First-principles data

manganese copper titanium fluoride MnCu2Ti2F14 (Cm, #8) | r2SCAN meta-GGA | max. atomic spin moment m_s: 4.610 Bohr magnetons
ordered WTaS0.5Se3.5 (P3m1, #156) | rev-vdW-DF2 | cell volume per atom: 21.0 Å3/atom
antiperovskite NiFe3N, uniaxial ε_[110] = +1.5%, ε_⊥ = 0 | BLYP | DOS at E_F: 0.896 states/eV per atom | spin polarisation of the electronic states near the Fermi level: -62.32 % | max. atomic spin moment m_s: 2.344 Bohr magnetons
thorium copper hydride ThCu2H2 (P6/mmm, #191) | r2SCAN meta-GGA | unit-cell parameter a: 4.238 Å | unit-cell parameter c: 3.945 Å | ρ_calc: 9.773 g/cm^3 | mean NN distance: 2.067 Å
lanthanum yttrium aluminum oxide LaYAl2O6 (I-42m, #121) | DFT (PBE) | electron effective mass: 0.65 mₑ
Mg2Zn3S4Se (R3m), +3% biaxial strain in the (0001) plane | DFT (PBEsol) | direction-averaged hole mass m_h (harmonic mean): 0.422 mₑ | elastic strain energy: 13.25 meV per atom | half-trace of the in-plane stress tensor (compression negative): 3.308 GPa
wurtzite AlN (P63mc), +2% uniaxial strain along [0001] | DFT (PBEsol) | cell volume per atom: 10.6 Å3/atom [observed: unstrained AlN (P63mc): volume = 10.43 Å³/atom (diffraction)]
Li2CuTlAs2 (R3m), at 10 GPa | vdW-DF-cx | cell volume per atom: 17.0 Å3/atom